First-principles data

Crystal & Symmetry & System & Method & Remark & Result & experiment \\
\hline
Nb5TaC6 & Amm2 & - & PET-OMat-S (machine-learned potential) & without LO-TO splitting & highest-frequency Γ mode without LO–TO splitting 620 1/cm & - \\
Al2Cu3Mn & P4/mmm & - & MACE-MPA-0 (machine-learned potential) & not the ground state & elastic stiffness constant C44 84.36 GPa; VRH Poisson's ratio 0.379 & - \\
TlLaSeTe & P-6m2 & - & DFT (PBEsol) & without LO-TO splitting & highest-frequency Γ mode without LO–TO splitting 171 1/cm & - \\
Ca2Mg2AgAu3Zn2 & C2 & - & DFT (r2SCAN) & - & volume per atom 20.9 Å^3/atom & - \\
Al2RhCuCo4 & Cmmm & - & DFT-LDA & - & calculated bandgap 0.00 eV & - \\
SnMg2Se4 & I-42m & - & DFT (PBEsol) & - & static εr 8.5 & - \\
Nb3C2 & Cmcm & - & HISS & - & density of states within about 0.2 eV of the Fermi energy 0.304 states/eV per atom & - \\
Cu3Au-type SnPt3 & - & -1% uniaxial strain along [111] & PET-OMAD-S (machine-learned potential) & - & volume per atom 16.0 Å^3/atom & unstrained SnPt3 (Pm-3m): volume = 16.00 Å³/atom (diffraction) \\
VCo & Pm-3m & -1.5% uniaxial strain along [111] & HSE03 & - & density of states within about 0.2 eV of the Fermi energy 0.296 states/eV per atom; near-EF spin polarization 55.42 %; maximum local spin moment 1.791 μB & - \\
CuGaS2 & R3m & - & DFT (r2SCAN) & - & volume per atom 18.8 Å^3/atom & CuGaS2 (I-42d): volume = 18.72 Å³/atom (diffraction) \\
Au5W & P-62m & +2.4% biaxial strain in the (0001) plane, other dimensions held & DFT (r2SCAN) & - & mean nearest-neighbor separation 2.851 Å; minimum first-shell distance around Au 2.781 Å; distance from gold to the furthest atom in its first coordination sphere 3.018 Å & - \\
ScAu2O4 & I41/a & - & DFT (r2SCAN) & - & density 10.03 g/cm³; mean nearest-neighbor separation 2.104 Å; lattice constant a 5.820 Å; unit-cell parameter c 9.831 Å; mean distance between the gold site and the 4 closest atoms 2.093 Å & - \\
InAlPBi & P3m1 & - & DFT (r2SCAN) & - & volume per atom 28.7 Å^3/atom & - \\
chalcopyrite SnCdAs2 & - & +3% biaxial strain in the (001) plane & sX-LDA & - & volume per atom 28.0 Å^3/atom & - \\
Pb4Ni3Pt2 & P3m1 & -1.5% biaxial strain in the (0001) plane & hybrid DFT (HSE06) & - & volume per atom 18.4 Å^3/atom & - \\
CdPb2S3 & I4/mmm & - & DFT (r2SCAN) & - & calculated lowest direct bandgap 1.294 eV & - \\
SnGa5Ba5 & P-6m2 & +2.4% biaxial strain in the (0001) plane & PET-OMAD-S (machine-learned potential) & - & volume per atom 31.0 Å^3/atom & - \\
CdAgSbS4 & C2 & C2 order & DFT (PBEsol) & doubtful & hole effective mass (harmonic mean over directions) 1.841 m_e & - \\
FeB-type MnB & - & - & DFT (PBEsol) & - & lattice constant a 5.361 Å; length of lattice vector b 2.963 Å; unit-cell parameter c 4.070 Å; density 6.756 g/cm³; mean nearest-neighbor separation 1.969 Å; minimum first-shell distance around B 1.799 Å & a = 5.539, b = 2.962, c = 4.127 Å (single crystal, 295 K, single-crystal X-ray diffraction, on the paper's own axes), density = 6.45 g/cm³ (orthorhombic) \\
Sr4Li3AgTe4F4 & I-42m & -1% uniaxial strain along [110] & hybrid DFT (HSE06) & - & calculated bandgap 3.29 eV & - \\
SnCu2SeS2 & Cc & - & PET-OMAD-S (machine-learned potential) & - & compression modulus 70 GPa & - \\
BaLiSeF & P4/nmm & - & hybrid DFT (HSE06) & - & calculated lowest direct bandgap 4.135 eV; hole effective mass (harmonic mean over directions) 0.874 m_e & - \\
ReFe2Al & F-43m & on the lattice of MnFe2Al & r2SCAN+SOC & - & magnetic moment per atom 1.16 μB/atom & - \\
C6H8O2 & C2/c & at 8 GPa & rVV10 & - & softest optical mode frequency at q = 0 (negative if unstable) 73.92 1/cm & - \\